DFT results

Crystal	Symmetry	Method	Cell volume per atom [Å3/atom]	expt.
orthorhombic Na₃LiBr₂Cl₂	Cmm2, no. 35	DFT (PBE)	30.5	-
MnP-type NiGe	-	PET-OMAD-S (machine-learned potential)	13.1	volume = 13.40 Å³/atom (diffraction)
trigonal Mg₄H₂O₅	P-3m1, no. 164	PBE+D3(BJ)	8.5	-
moganite (SiO₂)	-	r2SCAN meta-GGA	12.6	volume = 12.67 Å³/atom (298 K, diffraction)
orthorhombic-II ZrO₂	-	rigid-ion Morse (force field)	10.4	ZrO2 (P21/c): volume = 11.72 Å³/atom (diffraction)
CaCO3	Pnma	r2SCAN meta-GGA	12.5	volume = 11.35 Å³/atom (diffraction)
breithauptite (NiSb)	P63/mmc	DFT (PBEsol)	16.9	volume = 17.28 Å³/atom (diffraction)
triclinic SnGeSi₄	P-1, no. 2	GFN1-xTB (tight binding)	23.7	-
Ca2TiNbO6	P4/mmm	DFT (PBEsol)	12.0	-
rhombohedral SrY₂B₂O₇	R32, no. 155	DFT (PBEsol)	18.0	-
fcc Ca	-	SCAN	42.6	volume = 43.63 Å³/atom (299 K, diffraction)
hexagonal Mn₉InGa₂	P-62m, no. 189	PET-OMat-S (machine-learned potential)	12.7	-
nickeline (NiAs)	P63/mmc	DFT (PBE)	14.5	volume = 14.07 Å³/atom (diffraction)
monoclinic Y₂AlSnSi₂	C2/m, no. 12	DFT (PBEsol)	20.5	-
rhombohedral YAlO₃	R-3c, no. 167	r2SCAN meta-GGA	10.1	YAlO3 (P63/mmc): volume = 12.34 Å³/atom (diffraction)
monoclinic ordered W₀.₅Mo₀.₅Si₂	C2/m, no. 12	SevenNet-0 (machine-learned potential)	13.7	-
orthorhombic TaNbCTe	Imm2, no. 44	DFT (PBE)	16.6	-
trigonal ordered Al₀.₂₅Ga₀.₇₅Se	P3m1, no. 156	PBE+D3(BJ)	24.8	-
monoclinic PtPd₃Ge₂Si₂	Pm, no. 6	DFT (PBEsol)	15.3	-
monoclinic AlInB₁₀As₁₂	Cm, no. 8	DFT (PBEsol)	15.4	-
hexagonal Cu₃Sn	P6₃/mmc, no. 194	MACE-MPA-0 (machine-learned potential)	14.5	Cu3Sn (Cmcm): volume = 14.28 Å³/atom (293 K, diffraction)
rhombohedral Sc₂SeTe₂	R-3m, no. 166	optB86b-vdW	26.9	-
hcp Cu	-	EAM (force field)	11.8	Cu (Fm-3m): volume = 11.60 Å³/atom (diffraction)
B32 LiZn	-	PET-OMat-S (machine-learned potential)	14.6	volume = 15.14 Å³/atom (diffraction)